Computed values

trigonal Hg2MgSeTe2 (space group P3m1), keeping the Hg2CdSeTe2 lattice
functional: HSE06
calculated smallest direct gap: 0.539 eV

hexagonal TaCoIr intermetallic (space group P63/mmc)
functional: HISS
remark: without LO-TO splitting
highest zone-center phonon: 260 cm-1

CrAl3 (space group I4/mmm), +2% uniaxial strain along [001]
functional: SOGGA11
remark: not the ground state
density of states within about 0.2 eV of the Fermi level: 0.564 states/eV per atom
spin polarisation near the Fermi level: 25.66 %
largest spin moment on one atom: 1.845 μB

tetragonal IrCoPb2 intermetallic (space group P4/mmm)
functional: WC
density of states within about 0.2 eV of the Fermi level: 0.853 states/eV per atom
mean Fermi velocity: 3.082 10⁵ m/s
spin polarisation near the Fermi level: -28.18 %
largest spin moment on one atom: 1.189 μB

monoclinic ordered Ba0.75Sr0.25PdTe (space group C2), ε_biax = +1.5% in the (010) plane, all other strains zero
functional: PBEsol
calculated smallest direct gap: 0.178 eV

β-gallium selenide (space group P63/mmc), uniaxial strain ε = +0.5% along [0001]
functional: r2SCAN+D3(BJ)
median energy of the optical transitions: 5.117 eV
energy relative to the unstrained cell: 0.018 meV/atom
uniaxial stress, positive in tension: 0.195 GPa

tetragonal lanthanum titanium bismuth oxide LaTi2BiO6 (space group I4mm)
functional: r2SCAN
remark: doubtful: two programs disagree under PBEsol
magnetic moment: 0.14 μB/atom

Mg2BeCd3Te6 (space group P3m1), -1.5% biaxial strain in the (0001) plane
functional: PET-MAD-S 1.6 (machine-learned potential)
energy relative to the unstrained cell: 3.212 meV/atom
mean in-plane stress, positive in tension: -1.069 GPa

tetragonal MoRu2Ni intermetallic (space group P4/mmm)
functional: AM05
volume: 12.9 Å³/atom

orthorhombic chromium manganese aluminum boride CrMn2AlB4 (space group Pmmm)
functional: MACE-MPA-0 (machine-learned potential)
shear modulus (Hill average): 154.2 GPa
Young's modulus (Hill average): 383.4 GPa
Poisson's ratio (Hill average): 0.243
longitudinal speed of sound in a polycrystal: 8.987 km/s
transverse speed of sound in a polycrystal: 5.233 km/s
elastic Debye temperature: 845.0 K

tetragonal ordered Hf0.25Zr0.75O2 (space group I-42m)
functional: HSE06
calculated band gap: 5.69 eV

monoclinic Nb4Pt2In5 intermetallic (space group P2/m)
functional: PET-MAD-S 1.6 (machine-learned potential)
shear modulus (Hill average): 62.26 GPa
Young's modulus (Hill average): 160.0 GPa
Poisson's ratio (Hill average): 0.285
longitudinal speed of sound in a polycrystal: 4.421 km/s
transverse speed of sound in a polycrystal: 2.424 km/s
elastic Debye temperature: 301.4 K

rhombohedral C5N4 (space group R3c), strained +6.75% in shear between [1-100] and [11-20]
functional: rev-vdW-DF2
remark: doubtful
electron effective mass: 2.14 m_e

monoclinic ordered CdAl1.5Ga0.5Se4 (space group C2)
functional: PET-MAD-S 1.6 (machine-learned potential)
shear modulus (Hill average): 21.32 GPa
Young's modulus (Hill average): 53.79 GPa
Poisson's ratio (Hill average): 0.261
longitudinal speed of sound in a polycrystal: 3.793 km/s
transverse speed of sound in a polycrystal: 2.156 km/s
elastic Debye temperature: 240.8 K

orthorhombic ordered In0.4Al0.6As0.6P0.4 (space group Imm2)
functional: TPSSh
calculated band gap: 1.83 eV

Hf2Si3Ge (space group Amm2)
functional: r2SCAN
volume: 16.6 Å³/atom

tetragonal CdGaGeInN4 (space group I-4)
functional: HSE06
electron effective mass: 0.15 m_e

C4Cl3CoO4Ge (space group R3), at 2 GPa
functional: HSE06+D3(BJ)
remark: doubtful
hole mass (harmonic mean over directions): 6.367 m_e

trigonal CV2 (space group P-3m1), +1% isotropic strain within the (11-20) plane
functional: r2SCAN
volume: 10.9 Å³/atom
expt.: unstrained CV2 (Pbcn): volume = 10.99 Å³/atom (diffraction)

rhombohedral BaNi3 intermetallic (space group R-3m), -1.5% isotropic strain within the (0001) plane
functional: r2SCAN
volume: 18.7 Å³/atom

RePt3O6 (space group Cmmm)
functional: HSE06
remark: without LO-TO splitting
highest zone-center phonon: 724 cm-1

orthorhombic CdSnBi2 intermetallic (space group Pmmn), keeping the HgSnBi2 lattice
functional: PBEsol
density of states within about 0.2 eV of the Fermi level: 0.487 states/eV per atom

rhombohedral ordered PbHgS0.5Se1.5 (space group R3m)
functional: HSE06
calculated band gap: 0.77 eV

triclinic C16H11ClO (space group P1), ε_biax = +1% in the (001) plane, all other strains zero
functional: r2SCAN+D3(BJ)-ATM
hole mass (harmonic mean over directions): 2.895 m_e